## OsZn<sub>15</sub>Sn<sub>16</sub>Sb<sub>32</sub> (P-4, #81)
DFT (PBEsol) results
bulk modulus: 47 GPa

## ZrFe<sub>2</sub>P<sub>12</sub> (C2/c, #15)
r2SCAN+rVV10 results
D<sub>calc</sub>: 4.14 g/cc
formation energy ΔE<sub>cp</sub> relative to the most competing phases: 12 meV per atom
E<sub>coh</sub> per atom: 4.36 eV per atom

## Nb4InC2As (P-6m2)
DFT (r2SCAN) results
elongation of the Wulff shape: 1
equilibrium morphology flatness: 1.03
surface area fraction of the dominant form on the equilibrium crystal shape: 46 %
average surface energy γ<sub>avg</sub> of the Wulff particle: 1.91 J/m²
formation energy of a 5 nm nanoparticle: -0.402 eV per atom
equilibrium crystal shape (ECS) sphericity Ψ: 0.94

## ThPt<sub>2</sub>Al<sub>2</sub> (P4/nmm, #129), (101) surface plane
DFT (r2SCAN) results
vacuum work function: 3.50 eV

## MnPdO4 (P21/c)
DFT (r2SCAN) results
V/N: 9.8 Å³/atom

## PrNiGe (I4<sub>1</sub>md, #109)
r2SCAN, from the Fermi surface results
mean intraband plasma frequency: 3.09 eV

## Nb4NiSn2 (I4/mcm)
DFT (r2SCAN) results
formation energy from the elements: -0.14 eV per atom

## Ni2In-type MnPtGa
DFT (r2SCAN) results
V/N: 15.1 Å³/atom
experiment: volume = 15.08 Å³/atom (diffraction)

## Ti<sub>3</sub>Zn<sub>2</sub>O (P4<sub>1</sub>32, #213)
DFT (PBEsol) results
bulk modulus: 160 GPa

## Heusler MgNi2In (Fm-3m), (110) surface
RPBE results
adsorption energy of atomic hydrogen at the GGA-RPBE level: -0.492 eV
ΔE<sub>ads</sub>(CO) at the RPBE level: -1.43 eV
ΔE(*H) − ΔE(*CO) (GGA-RPBE): 0.94 eV

## Sr3Fe2(SeO3)6 (R-3c)
r2SCAN+U results
V/N: 15.3 Å³/atom

## Li<sub>2</sub>InBi (Fm-3m, #225), (211) surface plane
r2SCAN+rVV10 results
remark: perhaps lowered by a distortion
γ<sub>surf</sub>: 0.49 J/m²

## ZrNi4Zn (F-43m), (331) surface, no spin
RPBE results
γ<sub>surf</sub>: 1.85 J/m²

## Cu<sub>20</sub>O<sub>8</sub>(NO<sub>4</sub>)(AsO<sub>4</sub>)<sub>7</sub> (P1, #1)
r2SCAN+U results
magnetic moment per atom: 0.00 μB/atom

## FeTaTe<sub>3</sub> (P2<sub>1</sub>/m, #11)
r2SCAN+rVV10 results
computed direct band gap: 0.18 eV

## o-trizirconium tetranitride
DFT (r2SCAN) results
V/N: 12.4 Å³/atom
experiment: Zr3N4 (I-43d): volume = 10.94 Å³/atom (diffraction)

## Ba16ZnSc7Mo8O48 (Fmmm)
r2SCAN+U results
V/N: 13.7 Å³/atom

## ZrTiZnN (P6<sub>3</sub>mc, #186), (0001) surface plane, slab: large
RPBE results
adsorption energy of atomic hydrogen at the GGA-RPBE level: -1.25 eV
ΔE<sub>ads</sub>(OH) at the RPBE level: -2.216 eV
ΔE(*H) − ΔE(*OH) (GGA-RPBE): 0.97 eV

## HoGa<sub>6</sub> (P4/nbm, #125), (101) surface plane
DFT (r2SCAN) results
vacuum work function: 4.01 eV

## RbHgSbSe<sub>3</sub> (P2<sub>1</sub>/c, #14)
r2SCAN+rVV10 results
formation energy from the elements: -0.63 eV per atom

## ordered Mg<sub>0.5</sub>Zn<sub>0.5</sub>Se (Pmn2<sub>1</sub>, #31), (010) surface plane
r2SCAN+rVV10 results
E<sub>vac</sub> − E<sub>VBM</sub>: 6.44 eV

## NiAs-type cobalt monoantimonide, (11-23) surface plane
r2SCAN+rVV10 results
γ<sub>surf</sub>: 1.43 J/m²

## Ca<sub>2</sub>AgZn (P4/mmm, #123), (102) surface plane
r2SCAN+rVV10 results
γ<sub>surf</sub>: 0.82 J/m²

## Ti2Ni3Si (P63/mmc), (20-23) surface
DFT (r2SCAN) results
γ<sub>surf</sub>: 2.40 J/m²

## Rh<sub>3</sub>Ge<sub>4</sub> (Pnma, #62), (111) surface plane
DFT (r2SCAN) results
γ<sub>surf</sub>: 1.27 J/m²

## ordered InSb<sub>0.5</sub>P<sub>0.5</sub> (I-42d, #122)
the study of doping limits (r2SCAN, against HSE06's band edges) results
n-type doping limit below the conduction band minimum: -0.89 eV
p-type pinning level E<sub>pin</sub> − E<sub>VBM</sub>: -0.56 eV

## La<sub>8</sub>ZrTi<sub>7</sub>Sb<sub>8</sub>O<sub>48</sub> (P312, #149)
hybrid DFT (HSE06) results
V/N: 13.7 Å³/atom

## Ag<sub>6</sub>CdCl<sub>8</sub> (Fm-3m, #225)
r2SCAN+rVV10 results
magnetic moment per atom: 0.00 μB/atom

## Ni<sub>2</sub>SnP (Pnma, #62)
DFT (r2SCAN) results
magnetic moment per atom: 0.00 μB/atom

## MnSiB (P2<sub>1</sub>/m, #11), (100) surface plane
DFT (r2SCAN) results
γ<sub>surf</sub>: 2.01 J/m²

## alpha-cesium orthomolybdate
DFT (r2SCAN) results
D<sub>calc</sub>: 4.35 g/cc
formation energy ΔE<sub>cp</sub> relative to the most competing phases: -164 meV per atom
E<sub>coh</sub> per atom: 4.91 eV per atom
experiment: density = 4.36 g/cm³ (orthorhombic, ceramic, 298 K, theoretical density from X-ray lattice parameters, powder XRD)

## Sm<sub>2</sub>Au<sub>2</sub>Cd (P4/mbm, #127)
r2SCAN+rVV10 results
shear modulus: 27 GPa
modulus of elasticity in tension: 73 GPa